DFT results

- corundum-type Lu2S3, (0001) face, d_slab = 6.0 Å: r2SCAN+D4 ionisation energy 4.91 eV
- orthorhombic ordered Sn0.5Ge0.5 (Imm2, no. 44), As_Ge (site 2 of 5), 20% As substitution: r2SCAN a-axis length 4.449 Å, lattice constant b 4.378 Å, unit cell dimension c 30.26 Å, average bond length at the dopant site (4 nearest neighbors) 2.695 Å, relative change in volume per atom 2.147 %
- orthorhombic Zr2TaNbN4 (Pmm2, no. 25), Ti_Nb, 1-in-4 replacement: PBEsol substitution energy E_sub -0.84 eV
- monoclinic Ga2S3 (Cc, no. 9), V_Ga⁰ (site 1 of 2), 30 atoms/cell: HSE06@PBE calculated width of the largest electronic gap close to EF 1.745 eV, calculated energy separation between the highest filled and lowest empty states 0.545 eV, net spin magnetic moment per cell 1 Bohr magnetons, largest local magnetic moment (spin contribution) 0.181 Bohr magnetons; vs expt.: undoped Ga2S3 (monoclinic, Cc): band gap = 3.05 eV (single crystal, 300 K, thermoreflectance)
- tetragonal ordered Al0.75Ga0.25Se (I-42m, no. 121): PBEsol electronic density of states near the Fermi level (within about 0.4 eV) 0.093 states/eV per atom
- ScAlO3 (R3c), (11-20) surface, 5.1 Å film: PBEsol avg. NN distance rNN 1.877 Å, distance between the top and bottom atomic planes of the slab 4.150 Å, closest atom–atom distance 1.784 Å
- YScIn2N4 (Cm), (010) surface, 6.6 Å film: PBEsol calculated smallest direct gap 0.321 eV
- triclinic MgCd2ZnTe2Se2 (P1, no. 1): PBEsol+U (remark: doubtful: it includes the strain energy of another functional's geometry) formation energy referenced to the I-4 phases of MgCd2ZnTe4 and MgCd2ZnSe4 8.099 meV atom⁻¹
- cubic ordered CdTe0.25Se0.75 (P-43m, no. 215): PET-MAD-S 1.6+D3(BJ) (machine-learned potential) E_form -0.68 eV atom⁻¹
- orthorhombic SrZrO3 (Pnma, no. 62), (0 0 1) face, d_slab = 8.6 Å: PBEsol calculated VBM–CBM gap 3.55 eV
- zircon GdVO4: r2SCAN (remark: doubtful: it includes the strain energy of another functional's geometry) E_form -3.25 eV atom⁻¹
- orthorhombic In3PAsSb (Imm2, no. 44), (1 0 0) face, d_slab = 4.4 Å: PBEsol calculated VBM–CBM gap 0.99 eV
- tetragonal SnCuPF (P4/mmm, no. 123), Ag_Cu, 12.5% Ag substitution: AM05 electronic density of states near the Fermi level (within about 0.4 eV) 0.152 states/eV per atom
- monoclinic Pt2NiTe3 (C2/m, no. 12): PBE electronic density of states near the Fermi level (within about 0.4 eV) 0.499 states/eV per atom
- monoclinic GaAlSe3 (Cc, no. 9), (0 1 0) face, d_slab = 13.7 Å: HSE06@PBE EA 4.27 eV
- monoclinic Al4N3P (Pm, no. 6), V_Al⁰ (site 4 of 4), +1.5% biaxial epitaxial strain on (001) (ordered-phase indexing), 32-atom simulation cell: PBE average displacement of first-nearest-neighbor atoms away from the defect site 0.436 Å, largest displacement magnitude among host-lattice atoms 0.501 Å
- rhombohedral TiNbCN (R3m, no. 160), (11-20) face, d_slab = 7.7 Å: PBE surface energy γ 2.86 J m⁻²
- MgZn4O5 (C2/m), (100) surface, 17.4 Å film: HSEsol calculated VBM–CBM gap 1.17 eV; vs expt.: Mg0.2Zn0.8O (wurtzite, P63mc): band gap = 3.58 eV (film, 300 K, UV-Vis transmittance and reflectance)
- monoclinic Al5InP6 (Cm, no. 8): PBEsol E_form -0.51 eV atom⁻¹
- D022 VNi3 (I4/mmm, no. 139), (1 0 0) face, d_slab = 5.2 Å: PBEsol avg. NN distance rNN 2.410 Å, distance between the top and bottom atomic planes of the slab 3.386 Å, closest atom–atom distance 2.402 Å
- SnO, nanosheet: PBEsol ionisation energy 5.51 eV
- rhombohedral ordered Mg0.5Zn0.5O (R-3m, no. 166), -1.5% biaxial epitaxial strain on (0001), i.e. {111} referred to the cubic parent cell: HSE06+D3(BJ)-ATM calculated width of the largest electronic gap close to EF 4.577 eV, calculated energy separation between the highest filled and lowest empty states 4.577 eV; vs expt.: Mg0.5Zn0.5O (alloy): band gap = 4.5 eV (film, metastable solid solution)
- trigonal InGa2Al3N6 (P3m1, no. 156), Mg_Al (site 1 of 3), 11.1% Mg substitution: PBE+D3(BJ) (remark: doubtful: the moment doesn't fit the electron count, so bands are partly filled on this k-mesh) net spin magnetic moment per cell 0.752 Bohr magnetons, largest local magnetic moment (spin contribution) 0.037 Bohr magnetons
- ordered GeSe0.75Te0.25, nanosheet: PBEsol (remark: doubtful) EA 3.47 eV
- tetragonal ordered Nb0.5Ta0.5Co3 (P4/mmm, no. 123): PBE volume per atom 12.0 Å³ per atom
- monoclinic ordered W0.5Mo0.5Te2 (Cm, no. 8), nanosheet, thickness 1 layer: PBE+D3(BJ) EA 3.59 eV
- hexagonal LiZn3 (P63/mmc, no. 194), V_Li⁰, 24-site supercell, μ_Zn at the Zn-rich limit: PBEsol (remark: doubtful: it includes the strain energy of another functional's geometry) E_f 1.18 eV
- zinc blende AlP: PBEsol shear modulus (VRH average) 45.83 GPa, VRH Young's modulus 117.0 GPa, single-crystal elastic constant C44 59.72 GPa, largest normal-mode wavenumber at the simulation cell's Brillouin-zone center 433.9 1/cm, transverse sound velocity vt of the polycrystalline aggregate 4.416 km/s, elastic Debye temperature θD 535.2 K; vs expt.: Debye temperature = 687 K (300 K)
- orthorhombic MgCd4SSe4 (Imm2, no. 44): PET-OMAD-S (machine-learned potential) bulk modulus K 51 GPa
- orthorhombic Ta2WMoAl12 (Pmmm, no. 47): PBEsol (remark: doubtful) electronic density of states near the Fermi level (within about 0.4 eV) 0.377 states/eV per atom
- monoclinic Zn2ZrTiO6 (C2/m, no. 12): r2SCAN+D3(BJ) electron effective mass 1.27 mₑ
- rhombohedral Mg2GaAl3O8 (R-3m, no. 166), V_Al⁰, pure-element reservoirs, 28-atom supercell: r2SCAN E_f 12.58 eV